{"formula": "Cu₂Pd₃", "sg": "R-3m", "xc": "HSE06 hybrid DFT", "ΔHf [eV/atom]": -0.07}
{"formula": "MgGaAlSe2TeS", "sg": "P1", "xc": "PET-OMAD-S+D3(BJ) (machine-learned potential)", "volume [Å³ per atom]": 24.5}
{"formula": "Ni₄Pd₃Pt", "sg": "I4/mmm", "case": "-1.5% biaxial strain in the (001) plane", "xc": "SevenNet-l3i5 (machine-learned potential)", "volume [Å³ per atom]": 13.3}
{"formula": "MnFePtPd", "sg": "Imm2", "xc": "DFT (PBEsol)", "volume [Å³ per atom]": 13.5}
{"formula": "ordered Li₂Sn₀.₅Si₀.₅S₃", "sg": "P1", "case": "+4.5% uniaxial strain along [100]", "xc": "PET-OMAD-S (machine-learned potential)", "volume [Å³ per atom]": 20.8}
{"formula": "FeB", "sg": "I41/amd", "case": "at 10 GPa", "measured": "FeB (FeB type, Pnma) at ambient pressure: saturation moment per atom = 0.56 μB (bulk magnetic measurements)", "xc": "DFT (PBEsol)", "net spin moment [μ_B/atom]": 0.64}
{"formula": "ZnMgCaSi₂", "sg": "I-4m2", "xc": "SCAN", "mean density of states in a window of roughly ±0.2 eV centred on EF [states/eV per atom]": 0.252}
{"formula": "cadmium titanate", "sg": "Pnma", "case": "+0.8% uniaxial strain along [001]", "measured": "unstrained CdTiO3 (Pnma): band gap = 2.8 eV (powder, diffuse reflectance)", "xc": "HSE06 hybrid DFT", "calculated band-gap energy [eV]": 3.68}
{"formula": "CaVIrGe2", "sg": "I-4m2", "xc": "r2SCAN meta-GGA", "net spin moment [μ_B/atom]": 0.28}
{"formula": "Li5PO5", "sg": "C2/m", "xc": "DFT-LDA", "ΔHf [eV/atom]": -2.34}
{"formula": "Mg5SnSe4Te2", "sg": "Pmm2", "xc": "DFT (PBEsol)", "volume [Å³ per atom]": 23.7}
{"formula": "AlIrO₄", "sg": "I4₁md", "case": "+1% uniaxial strain along [110]", "xc": "DFT (PBEsol)", "calculated band-gap energy [eV]": 0.00}
{"formula": "PbAgNi₂", "sg": "Fm-3m", "xc": "r2SCAN meta-GGA", "mean density of states in a window of roughly ±0.4 eV centred on EF [states/eV per atom]": 0.620, "Hill-averaged shear modulus GH [GPa]": 29.11, "E_VRH [GPa]": 81.42, "stiffness matrix element C11 [GPa]": 145.3, "stiffness matrix element C12 [GPa]": 127.9, "stiffness matrix element C44 [GPa]": 61.44}
{"formula": "C18H10Cl2O2Se2", "sg": "P-1", "xc": "r²SCAN+D3(BJ)", "ΔHf [eV/atom]": -0.13}
{"formula": "V₂CdCaO₇", "sg": "C2", "xc": "DFT (PBEsol)", "Hill-averaged shear modulus GH [GPa]": 28.38, "E_VRH [GPa]": 76.57, "Poisson's ratio from the Hill-averaged bulk and shear moduli": 0.349, "polycrystalline P-wave velocity [km s⁻¹]": 5.613, "isotropic aggregate VS [km s⁻¹]": 2.704}
{"formula": "Sc₃Te₂Se₂", "sg": "C2/m", "xc": "r2SCAN meta-GGA", "ΔHf [eV/atom]": -1.71}
{"formula": "PtCoF₆", "sg": "R-3", "xc": "DFT (PBEsol)", "largest local spin magnetic moment μ_spin [μ_B]": 2.603}
{"formula": "Ba2UMnO6", "sg": "Fm-3m", "xc": "optB88-vdW+U", "remark": "doubtful: the cell isn't fully relaxed", "largest local spin magnetic moment μ_spin [μ_B]": 1.798}
{"formula": "ordered CdSe₀.₁₂₅Te₀.₈₇₅", "sg": "Pmm2", "case": "on the lattice of Hg8SeTe7", "xc": "r2SCAN meta-GGA", "mean distance to the closest neighbouring atom [Å]": 2.805, "Cd-site bond length averaged over the 4 nearest neighbours [Å]": 2.829}
{"formula": "C₄H₁₀", "sg": "P2₁/c", "case": "-3.6% biaxial strain in the (001) plane", "xc": "HSE06+D3", "remark": "doubtful: two programs disagree under rVV10", "volume [Å³ per atom]": 7.4}
{"formula": "Cs2PdTeO6", "sg": "P-3m1", "xc": "r²SCAN-L", "calculated band-gap energy [eV]": 2.04}
{"formula": "ordered Cd₀.₇₅Mg₀.₂₅S₀.₅Se₀.₅", "sg": "R-3m", "xc": "DFT (PBEsol)", "ΔHf [eV/atom]": -0.69}
{"formula": "GeP₂O₆F₂", "sg": "P-3", "case": "on the lattice of SnP2O6F2", "xc": "optPBE-vdW", "remark": "doubtful", "mh* (harmonic average over directions) [m₀]": 3.194}
{"formula": "GaCr₇", "sg": "I4/mmm", "xc": "AM05", "remark": "doubtful", "net spin moment [μ_B/atom]": 0.28}